First-principles data

[DFT-LDA] Cd1 Hg1 S1 Se1 (P3m1): mean atomic volume = 25.9 Å^3/atom
[GFN1-xTB (tight binding)] Pb4 Se5 Sn1 (I4/mmm), +3% biaxial strain in the (001) plane: mean atomic volume = 26.7 Å^3/atom
[DFT (PBE)] As1 Bi1 Li2 O8 Pt4 (P4mm): mean atomic volume = 13.2 Å^3/atom
[DFT (PBE)] Cd1 Mg1 O6 Zn4 (Cm): mean atomic volume = 13.0 Å^3/atom
[DFT (PBE)] InGaAlN3 (Cm): mean atomic volume = 12.7 Å^3/atom
[DFT (PBE)] Ge1 O2 (C2/m): mean atomic volume = 11.3 Å^3/atom [observed: Ge1 O2 (P42/mnm): volume = 9.22 Å³/atom (diffraction)]
[DFT (PBE)] Mn (Im-3m): mean atomic volume = 11.0 Å^3/atom [observed: Mn (I-43m): volume = 12.21 Å³/atom (298 K, diffraction)]
[DFT-LDA] B6 Lu1 (Pm-3m): mean atomic volume = 9.3 Å^3/atom
[DFT (PBEsol)] Ge1 S4 Sb2 (I-4m2): mean atomic volume = 22.4 Å^3/atom
[SevenNet-0 (machine-learned potential)] Au2 Cu2 In3 Sn1 (Pmm2), +0.5% biaxial strain in the (001) plane: mean atomic volume = 20.2 Å^3/atom
[DFT (PBE)] GaAlSb2 (Cm), Cm order with 56% unlike pairs: mean atomic volume = 30.1 Å^3/atom
[DFT (PBEsol)] hexagonal NbB2: mean atomic volume = 9.1 Å^3/atom
[DFT (PBEsol)] Pb2 S1 Se1 (P4/nmm), -2.4% uniaxial strain along [001]: mean atomic volume = 26.5 Å^3/atom
[BLYP+D3(BJ)] Al2 As3 Ga2 Sb1 (Amm2), +1.5% uniaxial strain along [010]: mean atomic volume = 24.7 Å^3/atom
[DFT (PBE)] Mg1 O1 (F-43m): mean atomic volume = 12.6 Å^3/atom [observed: Mg1 O1 (Fm-3m): volume = 9.28 Å³/atom (77 K, diffraction)]
[Tersoff (force field)] SiGe (R-3m): mean atomic volume = 21.3 Å^3/atom
[DFT-LDA] Mo4S3 (R-3m): mean atomic volume = 15.1 Å^3/atom
[MACE-MPA-0 (machine-learned potential)] delta-MoN (P63mc), +1% uniaxial strain along [0001] (remark: doubtful): mean atomic volume = 10.0 Å^3/atom [observed: unstrained MoN (P63mc): volume = 10.01 Å³/atom (diffraction)]
[DFT (PBEsol)] Al1 Ga1 N2 (P3m1), P3m1 order with 50% unlike pairs: mean atomic volume = 10.9 Å^3/atom
[PBE+D3(BJ)] B3 BeSe, -1.2% uniaxial strain along [111]: mean atomic volume = 16.6 Å^3/atom
[DFT-LDA] CuPt-ordered InGaAs2 (R3m): mean atomic volume = 24.7 Å^3/atom
[DFT (PBE)] C1 O8 Si2 Sn1 (C2): mean atomic volume = 12.7 Å^3/atom
[DFT-LDA] B1 In2 P3 (P3m1): mean atomic volume = 20.2 Å^3/atom
[Vashishta (force field)] 27R-SiC (R3m), -1.6% uniaxial strain along [11-20]: mean atomic volume = 10.2 Å^3/atom [observed: unstrained SiC (27-layer polytype, R3m): volume = 10.34 Å³/atom (diffraction)]